SevenNet-0+D3(BJ) (machine-learned potential) predicts that CdHfF6 (P4/mmm) (-2.25% biaxial strain in the (001) plane, other dimensions held) has a strain energy per atom of 14.97 meV per atom and an average in-plane stress (tensile positive) of -5.390 GPa.
r2SCAN predicts that Ti<sub>2</sub>Ag<sub>5</sub> (R-3m) (at 3 GPa) has an a-axis length of 2.897 Å, a lattice constant c of 48.74 Å, a ρ of 8.930 g cm⁻³, an average nearest-neighbor distance ⟨d<sub>NN</sub>⟩ of 2.838 Å, a minimum first-shell distance around Ti of 2.744 Å and a first-shell Ti bond distance (max.) of 2.897 Å.
PBEsol gives Fe<sub>2</sub>CoNiB<sub>4</sub> (Amm2) (+1% biaxial strain in the (010) plane, other dimensions held) an average nearest-neighbor distance ⟨d<sub>NN</sub>⟩ of 1.971 Å, a minimum first-shell distance around B of 1.838 Å and a first-shell B bond distance (max.) of 2.156 Å.
Experiment gives CdTe (phase not stated) an electron mass of 0.096 m_e (conduction band minimum at k=0). mTASK predicts that CdTe (R-3m) has an effective mass of electrons of 0.19 mₑ.
PBEsol predicts that HfGeO<sub>4</sub> (Pc) has a mean bond length between the Ge site and its 7 nearest neighbours of 2.091 Å.
r2SCAN gives TaOsP (Pnma) a ρ of 15.64 g cm⁻³, an average nearest-neighbor distance ⟨d<sub>NN</sub>⟩ of 2.444 Å, an a-axis length of 6.338 Å, a cell length b of 3.765 Å, a lattice constant c of 7.155 Å and a mean bond length between the Os site and its 4 nearest neighbours of 2.387 Å.
When Hf5Ga3 (P63/mcm) is measured, the volume is 19.48 Å³/atom (diffraction). PBEsol predicts that Hf5Ga3 (P4/mmm) has an average volume per atom of 18.8 Å^3/atom.
HSE06+D3 gives ordered InSe<sub>1.25</sub>S<sub>0.75</sub> (Cm) (Cm order with 33% unlike pairs) an average volume per atom of 25.1 Å^3/atom.
r²SCAN-L gives Na2YScTe4 (P2/m) a directionally averaged hole effective mass (harmonic mean) of 0.358 mₑ.
PET-OMAD-S (machine-learned potential) gives Zr<sub>3</sub>Sb<sub>4</sub> (I4/mmm) a lowest zone-center optical phonon frequency (negative if imaginary) of 70.75 1/cm.
vdW-DF gives TiCo (Pm-3m) (-2.4% uniaxial strain along [111]) (remark: doubtful) a largest local magnetic moment (spin contribution) of 0.809 μ_B.
revM11 gives C<sub>7</sub>H<sub>9</sub>NO<sub>2</sub>S (P1) (-0.75% biaxial strain in the (100) plane) a calculated direct band gap of 10.56 eV.
HSE06 predicts that cubic perovskite KMnCl<sub>3</sub> (at 4 GPa) has an average volume per atom of 23.3 Å^3/atom.
r2SCAN predicts that Pb<sub>2</sub>Ge<sub>3</sub> (R3m) has a ρ of 6.992 g cm⁻³, an average nearest-neighbor distance ⟨d<sub>NN</sub>⟩ of 2.613 Å, an a-axis length of 4.384 Å, a lattice constant c of 54.13 Å and a mean bond length between the Pb site and its 4 nearest neighbours of 2.753 Å.
LDA predicts that Y4AsSb2Se (Cmmm) has a D(E) averaged from about 0.4 eV below to about 0.4 eV above E<sub>F</sub> of 0.274 states/eV per atom.
HSE06+D3(BJ) predicts that NiS<sub>2</sub> (P6<sub>3</sub>mc) has a D(E) averaged from about 0.2 eV below to about 0.2 eV above E<sub>F</sub> of 0.197 states/eV per atom, a G<sub>VRH</sub> of 36.02 GPa, an isotropic Young's modulus in the Voigt–Reuss–Hill (VRH) scheme of 91.36 GPa, a c<sub>11</sub> of 207.8 GPa, a c<sub>12</sub> of 81.11 GPa and a c<sub>13</sub> of 30.90 GPa.
LDA predicts that NiAs-type AlAs (P63/mmc) has a D(E) averaged from about 0.2 eV below to about 0.2 eV above E<sub>F</sub> of 0.197 states/eV per atom and an average v<sub>F</sub> of 6.961 10⁵ m/s.
PBEsol gives Ir2SbAsS2 (P21) an average volume per atom of 17.2 Å^3/atom.
mBJ gives Hf<sub>2</sub>N<sub>2</sub>Se (P6<sub>3</sub>/mmc) (-1.6% biaxial strain in the (0001) plane) a calculated bandgap energy of 1.49 eV.
HISS gives BaSrZrMnO<sub>6</sub> (F-43m) (spins up-up-down) a calculated bandgap energy of 4.18 eV.
r2SCAN gives CoCu<sub>3</sub>Sn<sub>4</sub> (P4/mmm) a D(E) averaged from about 0.2 eV below to about 0.2 eV above E<sub>F</sub> of 0.543 states/eV per atom.
TM predicts that MnW5 (Cmmm) (no spin) (remark: doubtful: it includes the strain energy of another functional's geometry) has an energy relative to the FM-initialized state of 67.74 meV per Mn atom.
In the lab, LaAlO3 (R-3c) shows an electronic permittivity of 4.51 (perovskite, single crystal, FTIR reflectivity with factorized TO-LO fit) and a refractive index of 2 (single crystal, at 611 nm). PBEsol gives rhombohedral LaAlO<sub>3</sub> (R-3c) a lowest zone-center optical phonon frequency (negative if imaginary) of 25.85 1/cm, a mean high-frequency relative permittivity of 4.756, a mean long-wavelength refractive index of 2.181 and a birefringence n<sub>∥</sub> − n<sub>⊥</sub> relative to the optic axis of -0.019.
PBEsol gives AuAlSnSe<sub>4</sub> (I-4) a lowest zone-center optical phonon frequency (negative if imaginary) of 28.47 1/cm.
PET-OMat-S (machine-learned potential) predicts that ZrSi2 (P6422) (on the lattice of TaSi2) has a B<sub>0</sub> of 202 GPa.
PBEsol+DMFT predicts that Al4IrLu2Ni (Amm2) (-1.5% (010) biaxial strain) has a largest long-lived d-shell local moment in the paramagnetic state of 0.038 μ_B, a max. d-shell μ<sub>inst</sub> of 0.981 μ_B and a quasiparticle mass enhancement of 1.024.
PBEsol predicts that KAg<sub>2</sub>PSe<sub>4</sub> (I222) (on the lattice of KAu2PSe4) has an effective mass of electrons of 0.88 mₑ.
r2SCAN gives CsLiHgF<sub>6</sub> (P-31c) a D(E) averaged from about 0.4 eV below to about 0.4 eV above E<sub>F</sub> of 0.602 states/eV per atom.
r²SCAN-L gives Cd<sub>5</sub>Sn<sub>3</sub> (P4/mmm) (remark: doubtful: it includes the strain energy of another functional's geometry) an E<sub>form</sub> of 0.11 eV atom⁻¹.
HSE06 predicts that CuAlF<sub>6</sub> (P-3) (-2.4% biaxial strain in the (0001) plane) (remark: doubtful) has a net spin moment of 0.08 Bohr magnetons per atom.
r2SCAN gives PbAs (P6<sub>3</sub>/mmc) (remark: doubtful: it includes the strain energy of another functional's geometry) a relative energy E<sub>rel</sub> (reference: C2/m structure) of 55.30 meV per atom.
r²SCAN+rVV10 gives Cr2OSBr2 (Pmmn) (at 1 GPa) an a-axis length of 3.368 Å, a cell length b of 4.435 Å, a lattice constant c of 15.70 Å, a ρ of 4.417 g cm⁻³ and an average nearest-neighbor distance ⟨d<sub>NN</sub>⟩ of 2.276 Å.